Simulation summary

formula  symmetry  system  method  remark  result  measured
dolomite-type CaB₂SnO₆  -  -  rSCAN  -  average volume per atom 10.9 Å³/atom  volume = 10.96 Å³/atom (diffraction)
ordered Cd₀.₆Hg₀.₂Zn₀.₂S  Cm  -  MACE-MPA-0 (machine-learned potential)  -  Voigt–Reuss–Hill shear modulus 17.11 GPa; Hill-averaged Young's modulus 46.32 GPa; isotropic Poisson ratio (VRH) 0.354; longitudinal wave velocity of the polycrystalline aggregate 3.869 km s⁻¹; polycrystalline shear wave velocity 1.841 km s⁻¹; Debye temperature ΘD from the average sound velocity 210.5 K  -
PdRu  P4/mmm  -  GGA-PBEsol  -  formation energy 0.26 eV per atom  -
Cd2BeS2Se  P3m1  -  GGA-PBE  -  density 4.532 g/cc; average nearest-neighbor distance ⟨dNN⟩ 2.358 Å; lattice parameter a 3.984 Å; lattice parameter c 10.05 Å; mean distance d_avg of the 4 nearest atoms from the Be site 2.296 Å  -
ordered ZnS₀.₅Se₀.₅  R3m  -  PBE+D3(BJ)  -  computed Eg (direct) 1.418 eV  -
cristobalite-type BPO4  I-4  -  SevenNet-0+D3(BJ) (machine-learned potential)  -  average volume per atom 10.6 Å³/atom  volume = 10.38 Å³/atom (diffraction)
CuFePt₂F₁₂  P1̄  uniaxial [100] strain of -0.75%  MACE-MPA-0 (machine-learned potential)  -  average volume per atom 13.7 Å³/atom  -
ordered Mg₀.₅Zn₀.₅O  R3m  under 3 GPa  HSE06@PBE  -  computed Eg (direct) 3.424 eV  Mg0.5Zn0.5O (alloy, P63mc): band gap = 4.5 eV (film)
NbReCo₂P₂  Pmn2₁  -  DFT-LDA  doubtful: it includes the strain energy of another functional's geometry  formation energy -0.74 eV per atom  -
In₂PI  P6̄m2  under 1 GPa  PBE+D2  doubtful  effective mass of electrons 1.40 m₀  -
indium(III) arsenate  P3₁21  -  MACE-MPA-0 (machine-learned potential)  -  bulk modulus 20 GPa  -
Au₂SnBi  P6̄m2  -  GGA-PBEsol  -  average volume per atom 23.9 Å³/atom  -